Computed values

[DFT (PBE)] chalcopyrite CuGaSe2, (1 1 0) facet, 4.0 Å film: theoretical band gap = 1.80 eV; vs lab value: bulk CuGaSe2 (I-42d): band gap 1.65 eV (optical absorption)